Calculated properties

CoLi3MnNiO6 (C2) by revPBE+D3 (remark: without LO-TO splitting) => ω_max(Γ) 584 cm-1
rutile O2Sn (P4_2/mnm) by BLYP => C33 353 GPa, C44 80.4 GPa, C66 167 GPa [experiment: C33 449.6 GPa (single crystal), C44 103 GPa (single crystal, ultrasonic pulse superposition), C66 207.4 GPa (cassiterite (rutile structure), 298 K)]
F6Rb2Zr (P-3m1) by LAK => a-axis lattice constant 6.082 Å, c-axis lattice parameter 4.715 Å [experiment: a = 6.16, c = 4.82 Å (X-ray diffraction)]
C2Ca (I4/mmm) by r2SCAN+D4 => calculated Eg (direct) 2.69 eV
KS4SiYb (P2_1) by vdW-DF3-opt2 => calculated electronic band gap 0.00 eV [experiment: KS4SiYb (monoclinic): band gap 2.34 eV (single crystal)]
orthorhombic SeSn (Pnma) by HSE06+D3 => cell volume per atom 25.2 Å3/atom [experiment: SeSn (Fm-3m): volume 27.27 Å³/atom (diffraction)]
α-Bi2Mg3 by optB88-vdW => C33 69.4 GPa, C44 12.5 GPa, C66 15.0 GPa
Y3Fe5O12 (Ia-3d) by BLYP => C33 220 GPa, C44 65.9 GPa, C66 65.9 GPa [experiment: C44 76.4 GPa (garnet, single crystal, 300 K)]
Cd2EuP2 (P-3m1) by AM05 => a-axis lattice constant 4.285 Å, c-axis lattice parameter 6.917 Å [experiment: a = 4.325, c = 7.177 Å (trigonal CaAl2Si2-type, 298 K, XRD)]
wurtzite-derived N3PZn2 by revPBE+D3 => formation energy -0.40 eV per atom
α-Al2O3 (R-3c) by B3LYP => electronic contribution to the dielectric constant 3.00 [experiment: electronic permittivity 3.1 (single crystal, 300 K)]
CsGdTe3Zn (Cmcm) by vdW-DF3-opt2 => spin contribution to the Gd magnetic moment 6.89 μ_B
In4Se3 (Pnnm) by GGA-PBE => formation energy -0.43 eV per atom
Be2SiO4 (R-3) by revPBE+D3 => cell volume per atom 8.8 Å3/atom [experiment: volume 8.85 Å³/atom (diffraction)]
layered LiO2V (R-3m) by GGA-PBEsol => cell volume per atom 8.4 Å3/atom
B3Ca4GdO10 (Cm) by PBE0 => orientation-averaged shear modulus G 45.3 GPa, E_iso 119 GPa, Poisson coefficient ν in the isotropic approximation 0.310, C11 172 GPa, C12 65.8 GPa, C13 79.9 GPa